Simulation summary

PBEsol on HSE06 bands+SOC run on wurtzite ZnO (P63mc) finished: isotropic average of the electron mobility at T = 300 K = 312.7 cm²/(V s), basal-plane electron mobility at 300 K = 336.4 cm²/(V s), μn (∥ c, T = 300 K) = 265.4 cm²/(V s), average electron mobility in the strained plane at 300 K = 336.4 cm²/(V s), electron drift mobility at 300 K, perpendicular to the strain plane = 265.4 cm²/(V s) [expt.: electron mobility = 200 cm²/(V s) (adamantine, 300 K, Hall mobility), electron mobility = 150 cm²/(V s) (hexagonal, single crystal, 9.3e+16 carriers per cm³, in the basal plane, Hall mobility, hydrothermal, n-type), electron mobility = 167 cm²/(V s) (along c)]
PBEsol on HSE06 bands+SOC run on GaN2Sc (R-3m, No. 166), +1% isotropic strain within the (0001) plane (remark: doubtful) finished: isotropic average of the electron mobility at T = 300 K = 256.7 cm²/(V s), average electron mobility in the strained plane at 300 K = 250.5 cm²/(V s), electron drift mobility at 300 K, perpendicular to the strain plane = 269.2 cm²/(V s), 300 K hole mobility μp, avg. over crystal directions = 108.2 cm²/(V s), average hole mobility in the strained plane at 300 K = 44.97 cm²/(V s), μp normal to the strained plane at 300 K = 234.5 cm²/(V s)
PBEsol on HSE06 bands+SOC run on cubic GaP, -1.6% isotropic strain within the (001) plane finished: isotropic average of the electron mobility at T = 300 K = 367.7 cm²/(V s), average electron mobility in the strained plane at 300 K = 299.5 cm²/(V s), electron drift mobility at 300 K, perpendicular to the strain plane = 504.0 cm²/(V s), 300 K hole mobility μp, avg. over crystal directions = 400.4 cm²/(V s), average hole mobility in the strained plane at 300 K = 413.6 cm²/(V s), μp normal to the strained plane at 300 K = 374.0 cm²/(V s) [expt.: unstrained GaP (F-43m): hole mobility = 150 cm²/(V s) (300 K, handbook's upper value for pure samples); unstrained GaP (zincblende, F-43m): electron mobility = 160 cm²/(V s) (300 K, drift mobility)]
PBEsol on HSE06 bands+SOC run on antifluorite Li2Te (Fm-3m) finished: isotropic average of the electron mobility at T = 300 K = 124.5 cm²/(V s), 300 K hole mobility μp, avg. over crystal directions = 49.20 cm²/(V s)
PBEsol on HSE06 bands+SOC run on MgO (Fm-3m, No. 225), +4.5% shear, axes [001] and [110] finished: isotropic average of the electron mobility at T = 300 K = 298.0 cm²/(V s) [expt.: unstrained MgO (Fm-3m): electron mobility = 10 cm²/(V s)]
PBEsol on HSE06 bands+SOC run on Al2AsP (P3m1, No. 156), +1.2% isotropic strain within the (0001) plane finished: isotropic average of the electron mobility at T = 300 K = 259.1 cm²/(V s), average electron mobility in the strained plane at 300 K = 339.6 cm²/(V s), electron drift mobility at 300 K, perpendicular to the strain plane = 97.94 cm²/(V s), 300 K hole mobility μp, avg. over crystal directions = 192.9 cm²/(V s), average hole mobility in the strained plane at 300 K = 246.7 cm²/(V s), μp normal to the strained plane at 300 K = 85.42 cm²/(V s)
PBEsol on HSE06 bands+SOC run on zinc-blende ZnS (F-43m), -2% biaxial strain in the (001) plane finished: isotropic average of the electron mobility at T = 300 K = 473.7 cm²/(V s), average electron mobility in the strained plane at 300 K = 471.0 cm²/(V s), electron drift mobility at 300 K, perpendicular to the strain plane = 479.1 cm²/(V s), 300 K hole mobility μp, avg. over crystal directions = 66.59 cm²/(V s), average hole mobility in the strained plane at 300 K = 68.29 cm²/(V s), μp normal to the strained plane at 300 K = 63.17 cm²/(V s) [expt.: unstrained ZnS (zincblende, F-43m): electron mobility = 0.014 m²/(V s) (293 K); unstrained ZnS (β, zincblende, F-43m): hole mobility = 10 cm²/(V s)]
PBEsol on HSE06 bands+SOC run on NaCl-type BaS, under an applied pressure of 6 GPa finished: isotropic average of the electron mobility at T = 300 K = 58.31 cm²/(V s)
PBEsol on HSE06 bands+SOC run on RbScS2 (R-3m) finished: isotropic average of the electron mobility at T = 300 K = 36.62 cm²/(V s), basal-plane electron mobility at 300 K = 41.05 cm²/(V s), μn (∥ c, T = 300 K) = 27.77 cm²/(V s)
PBEsol on HSE06 bands+SOC run on zinc-blende SeZn, under an applied pressure of 2 GPa finished: isotropic average of the electron mobility at T = 300 K = 848.1 cm²/(V s), 300 K hole mobility μp, avg. over crystal directions = 89.07 cm²/(V s) [expt.: SeZn (F-43m): hole mobility = 28 cm²/(V s) (300 K, undoped); SeZn (F-43m) at ambient pressure: electron mobility = 600 cm²/(V s) (295 K)]
PBEsol on HSE06 bands+SOC run on CdZnSe2 (P-4m2) finished: isotropic average of the electron mobility at T = 300 K = 745.9 cm²/(V s), basal-plane electron mobility at 300 K = 754.2 cm²/(V s), μn (∥ c, T = 300 K) = 729.4 cm²/(V s), 300 K hole mobility μp, avg. over crystal directions = 69.58 cm²/(V s), μh in the basal plane at 300 K = 77.65 cm²/(V s), μh along c at 300 K = 53.42 cm²/(V s)
PBEsol on HSE06 bands+SOC run on InNaSe2 (R-3m, No. 166), +1.2% isotropic strain within the (0001) plane finished: isotropic average of the electron mobility at T = 300 K = 75.05 cm²/(V s), average electron mobility in the strained plane at 300 K = 83.05 cm²/(V s), electron drift mobility at 300 K, perpendicular to the strain plane = 59.05 cm²/(V s)